Simulation summary

1. Heusler Ni2MgIn (Fm-3m): PBE C44 75.50 GPa, Poisson's ratio (Hill) 0.344
2. Ga2AlSb3 (P3m1): RPBE C44 22.53 GPa
3. InGaPBi (P3m1, trigonal): MACE-MPA-0 (machine-learned potential) C44 14.78 GPa, Poisson's ratio (Hill) 0.378, polycrystalline longitudinal sound velocity 3.068 km/s, transverse sound velocity vt of the polycrystalline aggregate 1.359 km/s, θD from elastic constants 146.7 K
4. Ir: vdW-DF C44 227.3 GPa [experimental value: C44 = 262 GPa (fcc)]
5. PtCo₃Fe₄ (P4/mmm, tetragonal): PET-OMat-S (machine-learned potential) C44 110.7 GPa
6. Pt₅Fe (P3̄m1, trigonal): SevenNet-l3i5 (machine-learned potential) C44 49.96 GPa
7. Al2NP (R3m): MACE-MPA-0+D3(BJ) (machine-learned potential) C44 52.39 GPa
8. HgCdZnSe₃ (P3m1, trigonal): PBEsol C44 15.32 GPa, Poisson's ratio (Hill) 0.357, polycrystalline longitudinal sound velocity 3.454 km/s, transverse sound velocity vt of the polycrystalline aggregate 1.628 km/s, θD from elastic constants 183.3 K
9. SnCdPb₄Te₆ (P3̄m1, trigonal): MACE-MPA-0 (machine-learned potential) C44 20.18 GPa
10. ZnHgSeTe (P3m1): PBE C44 14.37 GPa, Poisson's ratio (Hill) 0.326, polycrystalline longitudinal sound velocity 3.191 km/s, transverse sound velocity vt of the polycrystalline aggregate 1.621 km/s, θD from elastic constants 173.4 K
11. Hg₂Cd₄SeS₅ (P3m1, trigonal): MACE-MPA-0+D3(BJ) (machine-learned potential) C44 10.06 GPa, Poisson's ratio (Hill) 0.396, polycrystalline longitudinal sound velocity 3.474 km/s, transverse sound velocity vt of the polycrystalline aggregate 1.442 km/s, θD from elastic constants 163.6 K
12. Pd: PBE C44 68.31 GPa, Poisson's ratio (Hill) 0.375, polycrystalline longitudinal sound velocity 4.516 km/s, transverse sound velocity vt of the polycrystalline aggregate 2.022 km/s, θD from elastic constants 272.6 K [experimental value: C44 = 71.7 GPa (at room temperature, on a single crystal), Poisson's ratio = 0.393 (polycrystal, 291 K, cast), longitudinal speed of sound = 4540 m/s, or 4.54 km/s (fcc, 293 K), transverse speed of sound = 2.005 km/s (cubic, 0 K), Debye temperature = 274 K (low-temperature value)]
13. Ni₂PtCo₂ (R3m, rhombohedral): EAM (force field) C44 56.20 GPa
14. ZnO: MACE-MPA-0 (machine-learned potential) C44 35.12 GPa [experimental value: C44 = 42.47 GPa (hexagonal, single crystal, 298 K)]
15. ordered GaTe₀.₂₅Se₀.₅S₀.₂₅ (P3m1, trigonal): SevenNet-l3i5+D3(BJ) (machine-learned potential) C44 5.40 GPa
16. ordered In₀.₅Sc₀.₅N (P4̄m2, tetragonal): PET-OMAD-S (machine-learned potential) C44 55.13 GPa, Poisson's ratio (Hill) 0.357, polycrystalline longitudinal sound velocity 6.071 km/s, transverse sound velocity vt of the polycrystalline aggregate 2.864 km/s, θD from elastic constants 390.5 K
17. fcc Ti: LDA C44 59.11 GPa
18. YInN2 (P4/mmm), on the lattice of YScN2: PET-OMat-S (machine-learned potential) C44 99.85 GPa
19. Sn2Si3Ge5 (I-4m2): PET-MAD-S 1.6 (machine-learned potential) C44 43.49 GPa
20. PdLi₃ (I4/mmm, tetragonal), on the lattice of Li3In: PBEsol C44 13.83 GPa
21. NbHfN₂ (P3̄m1, trigonal): SevenNet-0 (machine-learned potential) C44 119.6 GPa, Poisson's ratio (Hill) 0.345, polycrystalline longitudinal sound velocity 6.309 km/s, transverse sound velocity vt of the polycrystalline aggregate 3.068 km/s, θD from elastic constants 456.7 K
22. Ni₆PtCo (P4/mmm, tetragonal): EAM (force field) C44 112.4 GPa
23. SnGe₁₁ (P3m1, trigonal): PET-OMAD-S (machine-learned potential) C44 30.11 GPa
24. YGa₆InN₈ (P4̄2m, tetragonal): GFN1-xTB (tight binding) C44 38.96 GPa
25. Au₄LaCsO₈ (I4̄, tetragonal): MACE-MPA-0+D3(BJ) (machine-learned potential) C44 36.58 GPa, Poisson's ratio (Hill) 0.350, polycrystalline longitudinal sound velocity 3.936 km/s, transverse sound velocity vt of the polycrystalline aggregate 1.892 km/s, θD from elastic constants 255.9 K
26. NaAgBr2 (P4/mmm): PET-MAD-S 1.6 (machine-learned potential) C44 10.49 GPa, Poisson's ratio (Hill) 0.330, polycrystalline longitudinal sound velocity 3.313 km/s, transverse sound velocity vt of the polycrystalline aggregate 1.668 km/s, θD from elastic constants 190.3 K
27. ordered GaP₀.₄As₀.₄Sb₀.₂ (R3m, rhombohedral): MACE-MPA-0+D3(BJ) (machine-learned potential) C44 31.82 GPa
28. AgNa₃O₃ (P4₂/mnm, tetragonal): SevenNet-l3i5 (machine-learned potential) C44 13.48 GPa, Poisson's ratio (Hill) 0.368
29. NbAg₃S₄ (P4̄3m, cubic): AM05+U C44 10.18 GPa, Poisson's ratio (Hill) 0.273, polycrystalline longitudinal sound velocity 3.367 km/s, transverse sound velocity vt of the polycrystalline aggregate 1.881 km/s, θD from elastic constants 209.2 K
30. ordered Cd₀.₂Hg₀.₈S (I4̄m2, tetragonal): rev-vdW-DF2 (remark: doubtful) C44 20.56 GPa, Poisson's ratio (Hill) 0.389, polycrystalline longitudinal sound velocity 3.249 km/s, transverse sound velocity vt of the polycrystalline aggregate 1.386 km/s, θD from elastic constants 156.1 K
31. AlIn₅P₆ (P3m1, trigonal): PET-MAD-S 1.6 (machine-learned potential) C44 27.13 GPa, Poisson's ratio (Hill) 0.292, Vickers hardness (empirical model) 4.918 GPa, polycrystalline longitudinal sound velocity 5.027 km/s, transverse sound velocity vt of the polycrystalline aggregate 2.725 km/s, θD from elastic constants 310.3 K
32. BiPb (P4/mmm, tetragonal): PET-OMAD-S (machine-learned potential) C44 14.54 GPa, Poisson's ratio (Hill) 0.412, polycrystalline longitudinal sound velocity 2.334 km/s, transverse sound velocity vt of the polycrystalline aggregate 0.904 km/s, θD from elastic constants 97.99 K